Ag2CoCu in P-6m2, No. 187, ε_biax = +0.5% in the (0001) plane | PBE | volume: 14.9 Å^3/atom
fcc titanium, ε_biax = +3% in the (110) plane | PBE | volume: 17.9 Å^3/atom [experimental value: unstrained Ti (P63/mmc): volume 17.64 Å³/atom (diffraction)]
C4LuP4Y in P4/m, No. 83 | PET-MAD-S 1.6 (machine-learned potential) | volume: 15.8 Å^3/atom
ordered Rb0.75Na0.25MgF3 in Im-3m, No. 229, ε_biax = +2.25% in the (111) plane | PBE | volume: 14.1 Å^3/atom
GeS2Sc2Te2 in R3m, No. 160, at a pressure of 1.5 GPa | rVV10 | volume: 25.8 Å^3/atom
Cu2AlGaO4 in Imm2, +0.5% biaxial strain in the (001) plane | r2SCAN | volume: 10.5 Å^3/atom
Hf2N4Si in Pm, No. 6 | LDA | volume: 13.9 Å^3/atom
CoNi3Si4 in R3, No. 146, ε_[0001] = -1%, uniaxial | PET-MAD-S 1.6 (machine-learned potential) | volume: 10.9 Å^3/atom
rock-salt strontium telluride | PBE+D3 | volume: 37.0 Å^3/atom
CN2Nb2W in I4mm, No. 107 | r2SCAN | volume: 10.9 Å^3/atom
VHI in P63/mmc, at 2 GPa | MACE-MPA-0 (machine-learned potential) | volume: 22.2 Å^3/atom
BF2NaO3Zn2 in R-3c, No. 167, at a pressure of 5 GPa | SevenNet-0 (machine-learned potential) | volume: 11.9 Å^3/atom
HgPbSSe in Pmm2, No. 25 | PBE | volume: 28.2 Å^3/atom
AgHF2 in R-3m | PET-MAD-S 1.6 (machine-learned potential) | volume: 13.8 Å^3/atom
GeSi3Sn2 in Cm, No. 8, ε_[001] = -1.5%, uniaxial | MACE-MPA-0 (machine-learned potential) | volume: 25.2 Å^3/atom
ordered InP0.5As0.5 in Pmm2, No. 25 | PET-OMAD-S+D3(BJ) (machine-learned potential) | volume: 26.0 Å^3/atom